Simulation summary

GaAlN2 [P3m1], P3m1 order with 25% unlike pairs | DFT (PBE) | volume 11.2 Å³ per atom
Co3 Ru2 W1 [P3m1] | MACE-MPA-0 (machine-learned potential) | volume 12.9 Å³ per atom
Ge3 Si8 Sn1 [P3m1], uniaxial strain ∥ [0001]: +2% | GFN1-xTB (tight binding) | volume 23.5 Å³ per atom
Te [Pm-3m] | DFT (PBE) | volume 32.7 Å³ per atom [measured: Te (P3221): volume 33.77 Å³/atom (diffraction)]
AuBiSe2 [P3m1] | PBE+D3(BJ) | volume 28.8 Å³ per atom
C1 Ge3 Si3 Sn1 [Cm], under biaxial strain of +3% in the (001) plane | DFT (PBEsol) | volume 20.5 Å³ per atom
ScH2F [P4/mmm] | PET-MAD-S 1.6 (machine-learned potential) | volume 15.3 Å³ per atom
Cd3 P4 Zn3 [P-42m] | PET-OMat-S (machine-learned potential) | volume 21.6 Å³ per atom